Crystal	Symmetry	Functional	Calculated bandgap [eV]	measured
Sn2TiO4	P4_2/mbc	DFT-HSE06	1.96	optical gap 1.5 eV (roughly, the onset of the photovoltage, at an unstated temperature, by surface photovoltage spectroscopy, on a powder)
ZnMg4S5	R3m	DD-r2SCANH with spin-orbit coupling	4.90	-
In4SbP3	P-43m	DFT-HSE06	0.67	-
Ga2V3N	P4_132	DFT-r2SCAN	0.00	-
AgSr8N4	R-3m	r2SCAN+rVV10	0.00	-
strontium orthoborate (Sr3(BO3)2)	R-3c	DFT-HSE06	6.21	-
Mo2NbO6	P4_2/mnm	DFT-r2SCAN	0.00	-
TlIn5Se7	P21/m	DFT-HSE06	0.77	-
stannite Cu2ZnGeS4	I-42m	DD-RSH-CAM with spin-orbit coupling	2.13	band gap 2.25 eV (stannite, 300 K, direct)
Mg2B	P-3m1	DFT-PBEsol	0.00	-
AlHg2CuS4	I-42m	DFT-HSE06	1.48	-
Bi2BaO4	C2/m	DFT-HSE06	3.77	-
Sn3Na2O7	Pnma	DFT-HSE06	3.67	-
AlCdAsSe	Pmm2	DD-r2SCANH with spin-orbit coupling	1.41	-
Ga2Sr3O6	I4/mmm	DD-r2SCANH with spin-orbit coupling	4.03	-
wurtzite ZnO	P63mc	DFT-PBEsol	0.71	band gap 3.2 eV (bulk)